{"compound": "Ba2CuN2", "space_group": "I4/mmm", "system": "(100) surface, 8.0 Å film", "method": "PBEsol", "average DOS within approximately ±0.2 eV of the Fermi level [states/eV per atom]": 0.749}
{"compound": "NbV4Mn5", "space_group": "P4/mmm, tetragonal", "system": "(110) slab, 6.1 Å film", "method": "PBEsol+DMFT", "calculated VBM–CBM gap [eV]": 0.00}
{"compound": "Rh2Si", "space_group": "Pnma, orthorhombic", "method": "r2SCAN", "unit-cell parameter a [Å]": 5.454, "unit-cell edge length b [Å]": 3.922, "lattice parameter c [Å]": 7.367, "density [g/cc]": 9.858, "mean nearest-neighbour (NN) spacing [Å]": 2.418, "shortest interatomic contact [Å]": 2.390, "observed": "a = 5.41, b = 3.93, c = 7.38 Å (X-ray diffraction, on the paper's own axes), density = 9.9 g/cm³ (α-Co2Si type)"}
{"compound": "TaZn3", "space_group": "P4/mmm, tetragonal", "system": "Cu replacing Zn (next to 4 Ta and 8 Zn), 1 in 24", "method": "BEEF-vdW", "remark": "doubtful: it includes the strain energy of another functional's geometry", "energy of substitution [eV]": -0.24}
{"compound": "hexagonal perovskite Ba5Nb4O15", "system": "Sn replacing Nb (6-fold site), 1 in 4", "method": "r2SCAN", "energy of substitution [eV]": 6.45}
{"compound": "CrRu3", "space_group": "Imm2", "system": "neutral Cr vacancy, 36-atom cell, Cr-rich", "method": "PBEsol", "formation enthalpy [eV]": 2.55}
{"compound": "Ba6Zn3InGe4", "space_group": "C2, monoclinic", "method": "PET-MAD-S 1.6 (machine-learned potential)", "volume [Å^3/atom]": 31.7}
{"compound": "InB3N4", "space_group": "P3m1, trigonal", "system": "(11-20) slab, 4.1 Å film", "method": "HSE12s", "calculated VBM–CBM gap [eV]": 1.46}
{"compound": "Ta3Zn2N", "space_group": "P4_132, cubic", "system": "(001) slab, 3.5 Å film", "method": "SevenNet-0 (machine-learned potential)", "surface energy per unit area [J/m^2]": 2.11}
{"compound": "Zn4SeSTe2", "space_group": "I-4, tetragonal", "method": "PET-MAD-S 1.6+D3(BJ) (machine-learned potential)", "transverse wave speed cT in a polycrystalline solid [km s⁻¹]": 2.248, "θD from elastic constants [K]": 258.6}
{"compound": "RuPt", "space_group": "P4/nmm", "system": "Al substituting for Pt, 1 in 16", "method": "r2SCAN", "unit-cell parameter a [Å]": 2.711, "lattice parameter c [Å]": 7.815, "doped-site bond distance d_avg, averaged over the 12 nearest neighbours [Å]": 2.753, "relative change in mean atomic volume [%]": -0.246}
{"compound": "BaBiSe3", "space_group": "P-1, triclinic", "system": "S replacing Se (5-fold site), 1 in 18", "method": "HSE06", "calculated largest gap near EF [eV]": 1.480, "calculated HOMO-LUMO gap [eV]": 1.480, "observed": "undoped BaBiSe3 (orthorhombic BaBiSe3 type, P212121): band gap = 0.9 eV (powder, 300 K, diffuse reflectance)"}
{"compound": "Pd4Si", "space_group": "P4/nbm, tetragonal", "system": "(101) slab, 9.1 Å film", "method": "optB86b-vdW", "work function Φ [eV]": 4.98}
{"compound": "ordered MoSe0.5S1.5", "space_group": "Pm, monoclinic", "method": "HSE06+D3", "volume [Å^3/atom]": 18.3}
{"compound": "TiRh2Al", "space_group": "I4/mmm", "system": "(100) surface, 6.2 Å film", "method": "mBEEF", "average DOS within approximately ±0.2 eV of the Fermi level [states/eV per atom]": 0.891}
{"compound": "ZrMoSi", "space_group": "Pnma", "method": "optB88-vdW", "average DOS within approximately ±0.4 eV of the Fermi level [states/eV per atom]": 0.482}